Calculations on rhombohedral AlBNP (R3m) with PET-OMAD-S (machine-learned potential) (remark: without LO-TO splitting) yield a top zone-centre optical mode of 835 1/cm.
With SevenNet-l3i5 (machine-learned potential), we obtain for cubic Y₃AlN₄ (Pm3̄m) a bulk modulus B_0 of 159 GPa.
Calculations on tetragonal hafnium zirconate (HfZrO₄) (P4/mmm) with GGA-PBE yield a lattice parameter along the a axis of 3.603 angstrom, a c-axis lattice parameter of 5.096 angstrom, a D_calc of 8.378 g/cm^3, a nearest-neighbor distance averaged over all atoms of 2.202 angstrom, a shortest Zr–neighbor distance in the first coordination shell of 2.212 angstrom and a longest Zr bond length in the first coordination shell of 2.212 angstrom.
With r²SCAN+D3(BJ), we obtain for monoclinic TaNb₂VO₁₀ (Pm) (uniaxial strain ε = +0.75% along [100]) a cell volume per atom of 11.9 Å³ per atom.
Calculations on tetragonal Ca₂GaSbO₆ (P4/mmm) with HSE06 hybrid DFT yield a calculated band gap of 2.51 eV.
Calculations on Cd4HgTe5 (Cm) with Stillinger-Weber (force field) yield a cell volume per atom of 33.9 Å³ per atom.
Calculations on orthorhombic OsC₂ (Pmmn) with r2SCAN meta-GGA (remark: doubtful) yield a c-axis lattice parameter of 5.856 angstrom.
With GGA-PBE, we obtain for hexagonal zinc telluride (ZnTe) (P6₃mc) a cell volume per atom of 29.5 Å³ per atom. Experimentally, ZnTe (F-43m) has a volume of 28.22 Å³/atom (diffraction).
Calculations on orthorhombic Ga₃AlP₂As₂ (Amm2) (uniaxial ε_[010] = +2.4%, ε_⊥ = 0) with r2SCAN meta-GGA (remark: doubtful: it includes the strain energy of another functional's geometry) yield a strain energy per atom of 11.51 meV per atom.
With GW (G0W0 from PBE), we obtain for tetragonal lanthanum copper oxyselenide (LaCuOSe) (P4/nmm) a calculated band gap of 2.49 eV. As measured, it has a band gap of 2.8 eV (ZrCuSiAs type).
Calculations on trigonal LaLuY₂O₆ (P3m1) (under biaxial strain of -2.25% in the (0001) plane, other dimensions fixed) with GGA-PBE yield a strain energy per atom of 17.16 meV per atom and a direction-averaged in-plane stress σ_ip (positive for tension) of -9.031 GPa.
With SevenNet-0 (machine-learned potential), we obtain for rhombohedral K₅AuCS (R3m) an E_f of -0.09 eV per atom.
Calculations on rhombohedral VTiCN (R3m) (uniaxial strain ε = -1.2% along [0001]) with PET-OMAD-S (machine-learned potential) yield a cell volume per atom of 9.0 Å³ per atom.
Calculations on NbMoO5 (Amm2) (at 2 GPa) with HSEsol yield a largest on-site spin moment of 0.376 μ_B.
Calculations on monoclinic Nb₂TiVO₈ (Cm) (uniaxial strain ε = -0.75% along [010]) with GGA-PBEsol yield a calculated band gap of 0.00 eV.
Calculations on orthorhombic Ga₂Al₂SbPAs₂ (Fmm2) with r2SCAN meta-GGA yield a lattice parameter along the a axis of 8.127 angstrom, a cell parameter along the b axis of 8.129 angstrom, a c-axis lattice parameter of 11.43 angstrom, a D_calc of 4.363 g/cm^3 and a nearest-neighbor distance averaged over all atoms of 2.431 angstrom.